[rev-vdW-DF2] rhombohedral MnBi2P2I2 (R-3m, #166), (0001) plane strained biaxially by -1.5%: magnetic moment = 0.7 μB/atom
[r2SCAN+rVV10] monoclinic MnNiCl2I2 (Cm, #8), ε_[001] = +2.4%, uniaxial: magnetic moment = 1.2 μB/atom
[vdW-DF-cx] Mn3CoSi4 (R3): magnetic moment = 0.2 μB/atom
[GGA-PBE] tetragonal Fe2Co2PdNi (P4/mmm, #123): magnetic moment = 1.7 μB/atom
[PW91] MnFe6Pt (Cmmm): magnetic moment = 2.3 μB/atom
[LDA] hexagonal Mo3VTe8 (P-6m2, #187), (0001) plane strained biaxially by -3%: magnetic moment = 0.1 μB/atom
[WC] tetragonal Ni2SeO (P4/mmm, #123), at 7.5 GPa: magnetic moment = 0.0 μB/atom
[PBE+U] tetragonal LiNiVF6 (P42nm, #102): magnetic moment = 0.0 μB/atom
[GGA-PBEsol] cubic NdVO3 (Pm-3m, #221), at 6 GPa: magnetic moment = 0.7 μB/atom
[r²SCAN] trigonal NiI3O9 (P3, #143): magnetic moment = 0.1 μB/atom
[GGA-PBEsol] orthorhombic TiNbO4 (Imm2, #44): magnetic moment = 0.0 μB/atom
[MS2] Ti2CoAl (P4/mmm): magnetic moment = 0.2 μB/atom
[WC] orthorhombic Cu2MnSnS4 (Fmm2, #42): magnetic moment = 0.0 μB/atom [experiment: Cu2MnSnS4 (I-42m): saturation moment per atom 0.5875 μB (in a saturating field, 1.4 K, vibrating-sample magnetometry)]
[GGA-PBE] tetragonal CaMnSe3 (I4/m, #87), (110) plane strained biaxially by +0.75% (remark: not the ground state; doubtful: the cell's symmetry or starting geometry may have kept it from a lower structure): magnetic moment = 0.0 μB/atom
[revTPSS] Mn2PdZn (P4/mmm) (remark: not the ground state): magnetic moment = 2.0 μB/atom
[GGA-PBE] Heusler MnNi2Ge: magnetic moment = 1.0 μB/atom
[r²SCAN] tetragonal ZrVN2 (P4/mmm, #123) (remark: doubtful): magnetic moment = 0.5 μB/atom
[GGA-PBE] rhombohedral Li2TaOsO6 (R3, #146): magnetic moment = 0.2 μB/atom
[vdW-DF-cx] Pb2TiRuO6 (Pmm2), -1.6% biaxial strain in the (001) plane: magnetic moment = 0.0 μB/atom
[LDA] rhombohedral NaSc2FeO6 (R-3, #148): magnetic moment = 0.3 μB/atom
[r²SCAN] tetragonal CrNbO4 (I-4m2, #119), (001) plane strained biaxially by +1%: magnetic moment = 0.5 μB/atom
[HSEsol] monoclinic ordered Na0.5Li0.5MnO2 (P2, #3): magnetic moment = 0.0 μB/atom
[r²SCAN] orthorhombic MnFe2Au (Pmm2, #25) (remark: not the ground state): magnetic moment = 2.4 μB/atom
[PBE+U] CsNiSi3O8 (C2): magnetic moment = 0.0 μB/atom
[r²SCAN] orthorhombic MnSiN2 (Pna21, #33), (010) plane strained biaxially by -1%: magnetic moment = 0.0 μB/atom
[r²SCAN] Ba3Cr2O6 (I4/mmm): magnetic moment = 0.5 μB/atom
[r²SCAN] CoFe (Pm-3m): magnetic moment = 2.4 μB/atom [experiment: saturation moment per atom 2.42 μB (magnetization)]
[RPBE] orthorhombic Na2MnCl4 (Pbam, #55), FM spin arrangement: magnetic moment = 0.7 μB/atom
[r²SCAN] monoclinic KNiV2O7 (P2/c, #13): magnetic moment = 0.1 μB/atom
[BLYP] trigonal Co3Cu2 (P-3m1, #164), ε_[0001] = +3.6%, uniaxial: magnetic moment = 0.9 μB/atom
[LAK] monoclinic MnFeSb2O6 (Cm, #8): magnetic moment = 0.9 μB/atom
[r²SCAN] cubic PrAu2Cd (Fm-3m, #225), (001) plane strained biaxially by +2.25% (remark: not the ground state): magnetic moment = 0.6 μB/atom